Calculated properties

C16H4F6P2S2 in P-1 by rVV10 -> volume 12.3 A^3/atom
InGeS3 in C2/m, at 1 GPa by rev-vdW-DF2 -> volume 22.2 A^3/atom
WMo2Si2C5 in R3m by r²SCAN -> volume 11.8 A^3/atom
C13H12N2O2 in P-1 by HSE06+D3 -> volume 9.5 A^3/atom [experiment: volume 10.06 Å³/atom (298 K, diffraction)]
ScSeCl7 in P1 by rev-vdW-DF2 -> volume 27.8 A^3/atom
ScFe4Ga in F-43m, spins parallel by r²SCAN (remark: doubtful) -> volume 13.8 A^3/atom
Mg2ScAs2 in P-3m1 by rVV10 -> volume 21.4 A^3/atom
Ca8Ni3Pt in Pm, -0.8% uniaxial strain along [001] by PET-MAD-S 1.6 (machine-learned potential) -> volume 29.4 A^3/atom
YAgAl in P-6m2 by PET-OMat-S (machine-learned potential) -> volume 21.9 A^3/atom
Li4Ga2Al2Se3S5 in P1 by PET-MAD-S 1.6+D3(BJ) (machine-learned potential) -> volume 20.7 A^3/atom
V2Re7 in P-3m1, (0001) biaxial strain, ε = -1.6% by HSE06 -> volume 14.0 A^3/atom
Mg2PtPd3 in Cmmm, (001) biaxial strain, ε = +2.25% by r2SCAN+SOC -> volume 15.6 A^3/atom
CeRu2CP in Cmcm, (001) biaxial strain, ε = +1.5% by PET-OMat-S (machine-learned potential) -> volume 15.4 A^3/atom
VMo5N3 in P3m1 by HSE12s -> volume 11.4 A^3/atom
LaMnGe in P4/nmm, +1% uniaxial deformation along [001] by GGA-PBEsol -> volume 20.5 A^3/atom
ScCoC2 in P4/nmm by MACE-MPA-0 (machine-learned potential) -> volume 10.2 A^3/atom